Calculated properties

Within GGA-PBEsol, wurtzite MnS (90° spiral magnetic order) is found to have a magnetic moment of 0.0 μB/atom.
tetragonal Gd$_3$Si$_2$ in P4/mbm was studied in HSE, where its magnetic moment equals 4.7 μB/atom.
Within HSE, Y3AlTe6 in R-3 (at 1 GPa) is found to have a volume of 32 Å³/atom.
hexagonal ErAgPb in P$\bar{6}$2m was studied in WC, where its magnetic moment equals 0.8 μB/atom.
Within PET-MAD-S 1.6 (machine-learned potential), RbAsS3 in Immm, orthorhombic is found to have a shear modulus (Hill average) of 5.45 GPa, a Young's modulus (Hill average) of 14.14 GPa, a Poisson's ratio (Hill average) of 0.296, a longitudinal speed of sound in a polycrystal of 2.547 km/s, a transverse speed of sound in a polycrystal of 1.370 km/s and an elastic Debye temperature of 147.7 K.
rhombohedral CrWO$_3$ in R$\bar{3}$c was studied in GGA-PBEsol, where its density of states within about 0.2 eV of the Fermi level equals 0.584 states/eV per atom, its spin polarisation near the Fermi level equals 35.96 % and its largest spin moment on one atom equals 3.376 μB.
Within HSE, KPbTa2O6 in Fm-3m, cubic is found to have a computed band gap of 0.0 eV.
trigonal CV$_2$ in P$\bar{3}$m1 was studied in PBEsol+DMFT, where its largest lasting moment of a d shell in the paramagnet equals 0.101 μB, its largest instantaneous moment of a d shell equals 1.770 μB and its mass enhancement of the quasiparticles equals 1.210.
Within mBEEF, Cs$_2$NaScCl$_6$ double perovskite in Fm$\bar{3}$m (-1% (001) biaxial strain) is found to have a volume of 30 Å³/atom.
Within HSE, Fe2Co3Ni4 in C2/m (remark: doubtful: it includes the strain energy of another functional's geometry) is found to have a formation energy of -0.1 eV/atom.
Within r²SCAN, CaSnAs2O8 in C2/m is found to have an electron effective mass of 0.45 m_e.
Within r²SCAN, trigonal CoNi$_2$In$_3$ in P$\bar{3}$m1 is found to have a volume of 15 Å³/atom.
Within evGW0@r²SCAN, monoclinic AuCl$_3$ in P2$_1$/c is found to have an onset of strong absorption (10 per μm) of 3.884 eV, a reflectance at 589 nm of 12.93 %, a refractive index at 589 nm of 2.123, an extinction coefficient at 589 nm of 0.000, a refractive index at 193 nm of 2.304 and an extinction coefficient at 193 nm of 1.517.
In experiments on Bi2Se2Te (alloy, R-3m), the band gap is 0.25 eV (ARPES at 10-80 K). skippenite (Bi$_2$Se$_2$Te) in R$\bar{3}$m was studied in DD-r²SCANH, where its computed smallest direct gap equals 1.296 eV.
Within HSE, hexagonal ordered TiTe$_{0.5}$Se$_{0.5}$ in P$\bar{6}$m2 is found to have a density of states within about 0.2 eV of the Fermi level of 0.380 states/eV per atom and a mean Fermi velocity of 3.249 10⁵ m/s.
Within PBE0, monoclinic WCl$_3$Br in C2/m (under 0.5 GPa) is found to have a computed smallest direct gap of 1.992 eV.
trigonal SrSbAsO$_6$ in P312 (+3% [1$\bar{1}$00]/[0001] shear strain) was studied in HSE06+BSE, where its median energy of the optical transitions equals 9.409 eV.
orthorhombic MgRuCuZn in Pmmm (+1.2% (001) biaxial strain) was studied in PET-MAD-S 1.6 (machine-learned potential), where its volume equals 14 Å³/atom.
monoclinic C$_{14}$H$_{24}$Si$_2$ in C2/m (under 2 GPa) was studied in AK13 (remark: doubtful), where its electron effective mass equals 3.69 m_e.
Within vdW-DF-C09, tetragonal LaIrPdSb$_2$ in P4/nmm is found to have a computed band gap of 0.0 eV.
Zr3Se2Te4 in P-3m1 (-2.25% biaxial strain in the (0001) plane) was studied in r²SCAN+D3(BJ), where its lattice constant a equals 3.820 Å, its lattice constant c equals 19.95 Å, its density equals 6.205 g/cm³, its mean distance to the nearest neighbour equals 2.817 Å, its shortest distance from Se to its first shell of neighbours equals 2.699 Å and its longest distance from Se to its first shell of neighbours equals 2.699 Å.
Within HSE06+D3, ICl3 in P-1 (at 1.5 GPa) is found to have a computed band gap of 2.7 eV.
As measured, GeTe (Fm-3m) at ambient pressure has a volume of 26.81 Å³/atom (diffraction). Within GGA-PBEsol, cubic GeTe in Fm-3m (at 4 GPa) is found to have a volume of 24 Å³/atom.
Experimentally, MnGeO3 (Pbca) has a volume of 12.07 Å³/atom (diffraction). post-perovskite MnGeO$_3$ was studied in rigid-ion Morse (force field) (remark: not the ground state), where its volume equals 10 Å³/atom.
Within MACE-MPA-0 (machine-learned potential), cubic BaBi$_2$O$_4$ in Fd$\bar{3}$m is found to have a longitudinal speed of sound in a polycrystal of 4.109 km/s, a transverse speed of sound in a polycrystal of 1.908 km/s and an elastic Debye temperature of 234.9 K.
Within GGA-PBEsol, trigonal TiTaMn$_4$ in P$\bar{3}$m1 is found to have a volume of 12 Å³/atom.
Within HSE06+D3(BJ), Ta2Pt3S4Se6 in P3m1 (remark: doubtful: it includes the strain energy of another functional's geometry) is found to have a formation energy of -0.7 eV/atom.
rhombohedral Co$_3$Cu$_2$AgIn$_2$ in R3m was studied in r²SCAN+rVV10, where its magnetic moment equals 0.6 μB/atom.
Within BEEF-vdW, tetragonal TiRu$_4$Al$_3$ in P4/mmm (remark: doubtful: the average over energy may be far from the value at the Fermi level itself, and can even change the other way) is found to have a density of states within about 0.4 eV of the Fermi level of 0.732 states/eV per atom.
Within HSE, monoclinic Ag$_2$ZnSiS$_4$ in Pc (under 3 GPa) is found to have a volume of 20 Å³/atom.
Within r²SCAN, monoclinic TiGeSi$_2$O$_8$ in Pm is found to have a hole mass (harmonic mean over directions) of 1.519 m_e.
Within WC, monoclinic ordered Ba$_{0.5}$Ca$_{0.5}$Al$_2$O$_4$ in Pm (-1.5% (100) biaxial strain) is found to have a computed smallest direct gap of 4.504 eV.